Formula & Space group & System & expt. & Method & Remark & Result \\
\hline
Ca$_{3}$PdGa$_{3}$Ge$_{2}$ & P$\bar{6}$2m & - & - & r2SCAN+SOC & - & formation energy per atom -0.69 eV atom⁻¹ \\
RuNi$_{5}$ & Pmmn & - & - & HISS & - & density of states within about 0.4 eV of the Fermi energy 0.234 states/eV per atom; spin polarization near the Fermi level -31.60 %; highest spin magnetic moment among all atomic sites 2.009 Bohr magnetons \\
Sr3Au2Al7 & C2/m & Hg substituting for Al (7-fold site), 1 in 21 & - & SG4 & - & density of states within about 0.4 eV of the Fermi energy 0.429 states/eV per atom \\
AgAl8 & I4/mmm & (001) surface, 8.0 Å film & - & PBEsol & - & surface energy per unit area 1.12 J m-2 \\
Ca$_{4}$Bi$_{2}$AsPO$_{12}$ & Cm & - & - & r2SCAN+D4 & doubtful: it includes the strain energy of another functional's geometry & formation energy referenced to the Cmc21 phases of Ca$_{2}$BiAsO$_{6}$ and Ca$_{2}$BiPO$_{6}$ 1.282 meV/atom \\
Mo$_{3}$VSe$_{8}$ & P$\bar{6}$m2 & neutral molybdenum vacancy (site 1 of 2), cell size N$_{atoms}$ = 36 & - & HISS & - & highest spin magnetic moment among all atomic sites 1.333 Bohr magnetons \\
InTe & - & neutral In vacancy in a sheet, 36-atom cell, In-rich & - & r2SCAN & - & defect formation energy 2.00 eV \\
Cs$_{2}$SnCl$_{3}$Br & I4mm & (100) face, 11.0 Å thick film & - & HISS+SOC & - & calculated E$_{g}$ 3.40 eV \\
PdNiCu & I4mm & neutral Cu-on-Ni antisite, 27-atom cell & - & HSE12s & doubtful & net spin magnetic moment per cell 8.014 Bohr magnetons \\
NbCoSi & F$\bar{4}$3m & nickel at the cobalt position, 1 of 16 replaced & - & AM05 & - & calculated largest eigenvalue gap in the neighborhood of the Fermi level 0.824 eV; calculated occupied-unoccupied gap 0.000 eV \\
Lu$_{2}$Pt & Pnma & (001) face, 12.7 Å thick film & - & N12 & - & density of states within about 0.2 eV of the Fermi energy 0.968 states/eV per atom \\
TiGa$_{2}$F$_{8}$ & C2/m & germanium at the gallium position, 1 of 6 replaced & - & PBEsol & - & net spin magnetic moment per cell 1 Bohr magnetons; highest spin magnetic moment among all atomic sites 0.424 Bohr magnetons \\
K$_{2}$SnSe$_{3}$ & P$\bar{1}$ & neutral selenium interstitial, vs. pure elements, 36 atoms/cell & - & LDA & doubtful: it includes the strain energy of another functional's geometry & defect formation energy 0.32 eV \\
NiAlNO & P4/nmm & (101) face, 9.4 Å thick film & - & PBEsol & - & CBM depth below vacuum 4.30 eV \\
Sc$_{2}$RuNi & P4/mmm & (110) face, 13.5 Å thick film & - & HSE06 & - & workfunction 3.84 eV \\
Au$_{4}$Ag & I4/mmm & neutral gold vacancy (next to 12 Au), 25-atom simulation cell, Ag-rich chemical potentials & - & r2SCAN+SOC & doubtful: it includes the strain energy of another functional's geometry & defect formation energy 0.47 eV \\
Cd$_{2}$ZnWO$_{6}$ & P2$_{1}$/c & (010) face, 5.5 Å thick film & - & HSE06 & - & nearest-neighbor distance averaged over all atoms 1.893 Å; geometric slab thickness excluding atomic radii 5.914 Å; shortest nearest-neighbor distance 1.729 Å \\
In$_{2}$TiF$_{6}$ & C2/m & - & - & PBEsol & - & a-axis lattice constant 6.669 Å; length of lattice vector b 7.509 Å; c-axis length 6.750 Å \\
BaPt2AsSb & P21/m & (010) surface, 9.3 Å film & - & PBEsol & doubtful: the cells may differ in a second way, such as a distortion that only some of them made, so their differences needn't come from the stated change & density of states within about 0.2 eV of the Fermi energy 0.465 states/eV per atom \\
Ta$_{4}$NbGe$_{3}$ & I4/mcm & (010) face, 10.1 Å thick film & - & r2SCAN & - & surface energy per unit area 2.57 J m-2 \\
Sr$_{4}$Fe$_{4}$O$_{11}$ & Cmmm & - & ordered moment = 3.55 μB (orthorhombic oxygen-vacancy-ordered perovskite, powder, for Fe, neutron diffraction) & PBEsol & not the ground state & density of states within about 0.4 eV of the Fermi energy 0.403 states/eV per atom; spin polarization near the Fermi level -38.47 %; highest spin magnetic moment among all atomic sites 2.796 Bohr magnetons \\
RhAu$_{2}$Bi$_{4}$ & C2/m & - & - & HSEsol & - & density of states within about 0.4 eV of the Fermi energy 0.394 states/eV per atom \\
Ca$_{6}$PdAu$_{5}$ & Cmmm & (010) face, 22.6 Å thick film & - & LDA & doubtful: it includes the strain energy of another functional's geometry & surface energy per unit area 0.80 J m-2 \\
La2AsSb & - & (110) film, about 9 Å thick ({100} on the underlying cubic axes), with Y for the outermost La & - & PBEsol & - & workfunction 4.17 eV \\
BaAg$_{2}$BSe$_{4}$ & I$\bar{4}$2m & (100) face, 13.6 Å thick film & - & HSE06 & - & workfunction 5.45 eV \\
SnGe2SiSe8 & P2 & Sb substituting for Se (next to 1 Si and 1 Sn), 1 in 16 & - & LDA & doubtful: it includes the strain energy of another functional's geometry & substitutional energy 1.54 eV \\
ordered BaSe$_{0.75}$Te$_{0.25}$ & Pmmm & - & - & MACE-MPA-0 (machine-learned potential) & - & cell volume per atom 38.9 Å^3/atom \\
Y6IrO12 & R-3 & - & - & PBEsol & - & calculated largest eigenvalue gap in the neighborhood of the Fermi level 2.654 eV; calculated occupied-unoccupied gap 0.452 eV \\
CoNi$_{2}$Cu & P4/mmm & (110) face, 3.5 Å thick film & - & HSE06 & doubtful: the cells may be in different spin or electronic states, so their differences needn't come from the stated change & net magnetic moment μ 1.00 μB/atom \\
RuNi$_{4}$Al$_{5}$ & P4/mmm & (110) face, 8.2 Å thick film & - & r2SCAN & - & nearest-neighbor distance averaged over all atoms 2.441 Å; geometric slab thickness excluding atomic radii 6.379 Å; shortest nearest-neighbor distance 2.366 Å \\
Ti$_{4}$RhAg & P4/mmm & (110) face, 4.2 Å thick film & - & PBEsol & - & density of states within about 0.2 eV of the Fermi energy 1.671 states/eV per atom \\
CaPtPdGa$_{2}$ & I$\bar{4}$m2 & - & - & PBEsol & - & density of states within about 0.4 eV of the Fermi energy 0.451 states/eV per atom \\